With EAM (force field), we obtain for Pd₂₀AgAu₃ (I4/mmm, tetragonal) a shear modulus (Hill average) of 44.52 GPa, a Young's modulus (Hill average) of 123.6 GPa, a highest zone-centre vibration of the computed cell of 209.0 cm⁻¹, an energy of mixing from Pd5Au and Pd5Ag in the P4/mmm structure of -0.626 meV/atom, a Poisson's ratio (Hill average) of 0.389 and a longitudinal speed of sound in a polycrystal of 4.340 km/s.
Calculations on the (110) surface of Ti3MoGa2 (P4/mmm) (11.3 Å film) with r2SCAN yield a density of states within about 0.2 eV of the Fermi level of 0.836 states/eV per atom.
With HSE06, we obtain for a 2D sheet of PbO (Pnma, orthorhombic) (2 layers) a calculated band gap of 2.97 eV. Experiment gives bulk PbO (tetragonal alpha-PbO (litharge), P4/nmm) a band gap of 1.8 eV (single crystal, reflectivity).
Calculations on the (001) surface of NaCl-type PuSb (6.1 Å film) with optB86b-vdW yield a net magnetic moment of 2.52 μB/atom.